Computed values

With PET-OMat-S (machine-learned potential), we obtain for Ti2Co2Ag in P4/mbm (remark: without LO-TO splitting) a highest-frequency Γ mode without LO–TO splitting of 271 cm^-1. With DFT-r2SCAN, we obtain for BaMnSb2 in P4/nmm a largest atomic spin magnetic moment of 4.301 μB. In experiments on BaMnSb2 (I4/mmm), the ordered moment is 3.95 μB (for Mn, at 4 K, by neutron diffraction, on a single crystal). Calculations on TiMnPd6 in P4/mmm with DFT-r2SCAN yield a DOS near E_F (about ±0.2 eV) of 0.713 states/eV per atom, a spin polarisation near the Fermi level of -3.26 %, a largest atomic spin magnetic moment of 4.300 μB and a M_orb for the most magnetic atomic species of 0.005 μB. With DFT (LDA), we obtain for MgSc2Fe in P4/mmm (+2% biaxial strain in the (001) plane) a V/N of 19 Å3/atom. With DFT-HSE06, we obtain for Pt3Ag7 in C2/m (+1.5% biaxial strain in the (001) plane) a calculated electronic band gap of 0.0 eV. With PBEsol+DMFT, we obtain for Co3Cu in Pmmn a largest paramagnetic-state d-shell local moment at long times of 0.950 μB, a largest equal-time local magnetic moment of any d shell of 1.634 μB and a ratio of the quasiparticle effective mass to the band mass of 2.626. Calculations on Ca3PtCu in P21/m with PET-OMAD-S (machine-learned potential) yield a bulk modulus of 41 GPa. Calculations on PbI2 in Pnma with DFT-r2SCAN yield a harmonic mean of the directional hole effective masses of 1.326 m₀, a Voigt–Reuss–Hill shear modulus of 4.11 GPa, a Hill Young's modulus E_H of 10.96 GPa, a polycrystalline Poisson's ratio ν (Hill average) of 0.332 and a polycrystalline P-wave velocity of 1.712 km/s. In the lab, PbI2 (CdI2 type, P-3m1) shows a shear modulus of 6.59 GPa (298 K, Hill average of single-crystal elastic constants, Brillouin scattering), a Poisson's ratio of 0.313 (298 K, Hill average of single-crystal elastic constants, Brillouin scattering) and a longitudinal speed of sound of 1.975 km/s (298 K, Hill average of single-crystal elastic constants, Brillouin scattering). Calculations on corundum-type Mg4Ta2O9 in P-3c1 (at 3 GPa) with HSE06+BSE yield an E_B of the lowest-lying direct exciton of 1.037 eV, an excitation energy of the lowest-lying bright excitonic state of 5.138 eV and a n at 589 nm including e–h interaction of 1.999. With DFT-PBEsol, we obtain for V2WMn2 in R-3m a DOS near E_F (about ±0.2 eV) of 0.959 states/eV per atom, a Voigt–Reuss–Hill shear modulus of 115.8 GPa, a Hill Young's modulus E_H of 303.2 GPa, an elastic constant C11 of 410.9 GPa, an elastic constant C12 of 175.9 GPa and an elastic constant C13 of 200.0 GPa. With DFT-PBEsol, we obtain for LaRhTl4Si2 in P4/mmm an elastic constant C44 of 23.05 GPa and a polycrystalline Poisson's ratio ν (Hill average) of 0.391. Calculations on C2H8ClNOGe in P-1 with r2SCAN+D3(BJ) yield a V/N of 11 Å3/atom. Calculations on Ta2Mo2AgCu3 in P4mm with PET-OMat-S (machine-learned potential) yield a minimum optical phonon frequency ω_min at the Γ point (imaginary modes negative) of 50.31 cm^-1. Calculations on Bi3Te2S2 in C2/m with PET-MAD-S 1.6 (machine-learned potential) (remark: doubtful: it relaxed to a cell whose proportions differ from the given one's by over 8%) yield a ΔH_f of -0.3 eV/atom. Calculations on Ca5P8 in C2/m (-1% biaxial strain in the (001) plane) with DFT-HSE06 yield a longest center-to-vertex distance in the P coordination polyhedron of 2.300 Å and a strain component in the direction normal to (001) of 0.533 %. Calculations on Co2PtMn in Pmmm with PET-OMat-S (machine-learned potential) (remark: not the ground state) yield a bulk modulus of 134 GPa. With DFT-HSE06, we obtain for CaAuP in I-4m2 a V/N of 21 Å3/atom. Experiment gives CaAuP (P63/mmc) a volume of 20.47 Å³/atom (diffraction). Calculations on pentacene in P-1 (at 0.5 GPa) with HSE06+D3 yield a calculated electronic band gap of 1.2 eV. Measurements on C22H14 (P-1) at ambient pressure find an optical gap of 1.78 eV (10 K, reflectance and transmission). Calculations on Ti5Pd in P4/mmm with DFT-r2SCAN yield a DOS near E_F (about ±0.2 eV) of 1.153 states/eV per atom. Calculations on Ag2CuPO4 in P1 (+0.8% uniaxial strain along [001]) with DFT-HSE06 yield a longest center-to-vertex distance in the Ag coordination polyhedron of 2.762 Å. With DFT-HSE06, we obtain for Mg3HgS4 in Pmm2 a ΔH_f of -1.2 eV/atom. With r2SCAN+D3(BJ), we obtain for C4F6 in R-3m (at 4.5 GPa) (remark: doubtful) a m_e* of 3.42 m₀. Calculations on Rh3Co2 in R-3m with DFT-PBEsol yield a magnetization M of 0.8 μB/atom. With PET-OMat-S (machine-learned potential), we obtain for MnFePt2Ni4 in Pmm2 a ΔH_f of -0.2 eV/atom. Calculations on Hf2Sc4CuAu in Pmmm (+3% shear strain between [010] and [001]) with BEEF-vdW yield a DOS near E_F (about ±0.2 eV) of 1.100 states/eV per atom. Calculations on Sc4PtAu2Ga in R-3m (on the lattice of Sc4PtCu2Ga) with DFT-HSE06 yield a calculated electronic band gap of 0.0 eV. Calculations on Sr2ScNbO6 in Fm-3m with DFT-HSE06 yield a calculated electronic band gap of 4.3 eV. Calculations on Fe6InSb in P4/mmm with HSE12 (remark: doubtful) yield a V/N of 15 Å3/atom. Calculations on Cr2TaZrC4 in P2/m (on the lattice of Cr2TaNbC4) with vdW-DF2 yield a DOS near E_F (about ±0.2 eV) of 0.627 states/eV per atom, a spin polarisation near the Fermi level of 44.47 % and a largest atomic spin magnetic moment of 1.847 μB. With vdW-DF2, we obtain for Ir4CuAuZn6 in P2/m a DOS near E_F (about ±0.4 eV) of 0.264 states/eV per atom. With PET-OMAD-S (machine-learned potential), we obtain for Nb3Au2 in I4/mmm (+3% uniaxial strain along [001], other dimensions held) a ΔE vs. the undeformed cell of 11.97 meV/atom and a uniaxial stress (+ tensile, − compressive) of 7.079 GPa. Calculations on TiPdGe in Pnma (-1.5% biaxial strain in the (100) plane) with DFT-r2SCAN yield a V/N of 15 Å3/atom. In the lab, unstrained TiPdGe (P-62m) shows a volume of 15.52 Å³/atom (293 K, diffraction).